Q: What does GW (G0W0 from PBEsol) give for tetragonal ordered Mg0.5Zn0.5O (P-4m2) (at 15 GPa)?
A: The calculated minimum direct energy gap is 4.075 eV.
In experiments on Mg0.5Zn0.5O (alloy, P63mc), the band gap is 4.5 eV (film).

Task: estimate the revTPSS result for tetragonal PbSnSTe (P4/mmm).
Answer: elastic modulus C44 13.17 GPa, Poisson's ratio from the Hill-averaged bulk and shear moduli 0.267, vL (polycrystal) 3.500 km s⁻¹, polycrystalline transverse sound velocity 1.975 km s⁻¹ and Debye temperature (elastic) 211.4 K

Task: estimate the DFT-LDA result for Ga2AlN3 (P3m1) (+3% uniaxial strain along [11-20]).
Answer: lowest zone-center optical phonon frequency (negative if imaginary) 121.0 1/cm, mean high-frequency relative permittivity 5.328 and n_avg (long-wavelength limit, mean over directions) 2.308

Q: What does GGA-PBEsol give for tetragonal Cu2PbGeS4 (I-4)?
A: The formation energy from the elements is -0.3 eV/atom.

Q: What does GGA-PBE give for monoclinic HfSi3O8 (C2) (+1.6% strain applied along the [001] axis) (remark: doubtful)?
A: The reciprocal of the direction-averaged inverse hole effective mass is 2.086 m0.

Q: What does GGA-PBE give for trigonal ordered Sn0.25Si0.75 (P3m1) (-0.8% isotropic strain within the (0001) plane)?
A: The strain energy per atom is 1.584 meV per atom and the mean in-plane normal stress in the tension-positive convention is -1.300 GPa.

Task: estimate the SevenNet-l3i5 (machine-learned potential) result for tetragonal Ni2Cu2Al (I4/mmm) (remark: doubtful: it relaxed to a cell whose proportions differ from the given one's by over 8%; without LO-TO splitting).
Answer: highest-frequency Γ mode without LO–TO splitting 318 1/cm

Task: estimate the GGA-PBE result for a nanosheet of SnS (under an in-plane biaxial strain of +3%) (remark: without LO-TO splitting).
Answer: highest-frequency Γ mode without LO–TO splitting 297 1/cm

Q: What does MACE-MPA-0 (machine-learned potential) give for rhombohedral Ge3Ga2Se6 (R3m) (remark: doubtful: it includes the strain energy of another functional's geometry)?
A: The formation energy from the elements is -0.3 eV/atom.

Q: What does GGA-PBEsol give for orthorhombic AlTaO4 (Pbcn) (-1% strain applied along the [010] axis)?
A: The reciprocal of the direction-averaged inverse hole effective mass is 1.465 m0, the strain energy per atom is 1.084 meV per atom and the applied uniaxial stress (σ > 0 for tension) is -3.256 GPa.

Task: estimate the PBE+SOC result for fcc Ru.
Answer: density of states within about 0.2 eV of the Fermi energy 1.056 states/eV per atom and average Fermi velocity 6.857 10⁵ m/s

Q: What does GGA-PBE give for trigonal YGaO3 (P3m1)?
A: The formation energy from the elements is -2.5 eV/atom.

Q: What does r2SCAN meta-GGA give for rhombohedral CuBiTe2 (R3m) (remark: doubtful: it includes the strain energy of another functional's geometry)?
A: The formation energy from the elements is 0.0 eV/atom.
In the lab, CuBiTe2 (phase not stated) shows a formation enthalpy of -61.3 kJ/mol (298 K, EMF).

Q: What does SevenNet-0 (machine-learned potential) give for rhombohedral In5Ga2PAs6 (R3m)?
A: The K0 is 48 GPa.

Task: estimate the WC result for trigonal Li2RhAlO4 (P-3m1) (remark: doubtful).
Answer: reciprocal of the direction-averaged inverse hole effective mass 5.452 m0

Q: What does GFN1-xTB (tight binding) give for rhombohedral ordered In0.8Al0.2P (R3m) (+2.4% isotropic strain within the (10-10) plane)?
A: The volume per atom is 26 A^3/atom.

Q: What does mBJ give for tetragonal YSc2GaN4 (P4/mmm)?
A: The reciprocal of the direction-averaged inverse hole effective mass is 0.423 m0.

Q: What does GGA-PBEsol give for hexagonal HfRuP (P-62m) (-3% biaxial strain parallel to (11-20), zero out-of-plane strain) (remark: doubtful)?
A: The strain energy per atom is 49.75 meV per atom.

Q: What does HSE06@PBE give for β-Si3N4 (initial space group P63/m)?
A: The calculated band gap Eg is 5.7 eV.
In the lab, Si3N4 (amorphous) shows a band gap of 5.0 eV (approximate value).

Task: estimate the HSE06 hybrid DFT result for orthorhombic GeTi3O8 (Immm).
Answer: calculated band gap Eg 3.1 eV

Task: estimate the MACE-MPA-0 (machine-learned potential) result for YNbO4 (Cmmm) (at 4.5 GPa).
Answer: volume per atom 13 A^3/atom
When YNbO4 (C2/c) at ambient pressure is measured, the volume is 12.36 Å³/atom (diffraction).

Task: estimate the GGA-PBEsol result for Ga3AlN2As2 (Cmm2) (+2% biaxial strain in the (001) plane, other dimensions held).
Answer: average nearest-neighbor distance 2.129 angstrom, shortest bond length from N to its first coordination sphere 1.982 angstrom and longest N–neighbour distance in the first coordination sphere 2.106 angstrom

Task: estimate the GGA-PBEsol result for rhombohedral FeCo (R-3m).
Answer: theoretical density 8.883 g/cm³, average nearest-neighbor distance 2.472 angstrom, length of lattice vector a 2.479 angstrom, lattice parameter c 12.10 angstrom and average of the 12 shortest interatomic distances from the Fe site 2.476 angstrom
Experiment gives FeCo (phase not stated) a density of 8.3 g/cm³ (Permendur, nominal 50% Co).

Task: estimate the GGA-PBE result for triclinic MgP2Mo2O10 (P1).
Answer: length of lattice vector a 5.341 angstrom, b lattice parameter 5.530 angstrom, lattice parameter c 7.311 angstrom, theoretical density 3.819 g/cm³ and average nearest-neighbor distance 1.665 angstrom

Task: estimate the TPSS result for Co2NiSi3 (P-3m1) (on the lattice of Co2NiAl3).
Answer: density of states within about 0.2 eV of the Fermi energy 0.537 states/eV per atom

Q: What does GGA-PBEsol give for trigonal Cu2GaAlO4 (P-3m1) (remark: doubtful)?
A: The reciprocal of the direction-averaged inverse hole effective mass is 3.923 m0.

Task: estimate the GGA-PBEsol result for cubic PdNi2Sn (Fm-3m).
Answer: volume per atom 14 A^3/atom

Q: What does HSE06 hybrid DFT give for Ag2SnBr4Cl2 (I4/mmm)?
A: The calculated band gap Eg is 2.3 eV.

Q: What does r2SCAN+SOC give for trigonal ordered Cs0.5Li1.5S (P-3m1) (+2% isotropic strain within the (0001) plane)?
A: The electron effective mass is 0.44 m0.

Q: What does PBE+D3(BJ) give for ZnSnO3 (C2/m)?
A: The volume per atom is 14 A^3/atom.

Task: estimate the MACE-MPA-0 (machine-learned potential) result for trigonal CaSc2Si2O8 (P-3c1).
Answer: elastic modulus C44 22.33 GPa

Task: estimate the PBE0 result for diamond cubic Si (Fd-3m).
Answer: calculated minimum direct energy gap 4.069 eV
In the lab, it shows a smallest direct gap of 3.48 eV.